Simulation summary

crystal, symmetry, theory, remark, ΔEf [eV/atom], expt.
orthorhombic HfZr2N3, "Immm, orthorhombic", SevenNet-0 (machine-learned potential), -, -1.74, -
WTiO4, Pmmm, vdW-DF2, -, -2.87, -
rhombohedral Li4AgInSi2, "R-3m, rhombohedral", PET-OMat-S (machine-learned potential), -, -0.14, -
tetragonal Li2BiAsO6, "P4/m, tetragonal", LDA, -, -1.41, -
cubic rubidium hexafluorostannate, "Fm-3m, cubic", SevenNet-0 (machine-learned potential), -, -2.71, -
cubic MgPt, "P2_13, cubic", r2SCAN+rVV10, doubtful: it includes the strain energy of another functional's geometry, -0.74, "formation enthalpy = -157 kJ/mol (give or take 0.022, at 298 K, by solution calorimetry)"
trigonal ordered In0.25Ga0.75Te, "P3m1, trigonal", SevenNet-0 (machine-learned potential), doubtful: it includes the strain energy of another functional's geometry, -0.35, -
orthorhombic ScTaCdAs, "Pmmn, orthorhombic", GGA-PBEsol, -, -0.19, -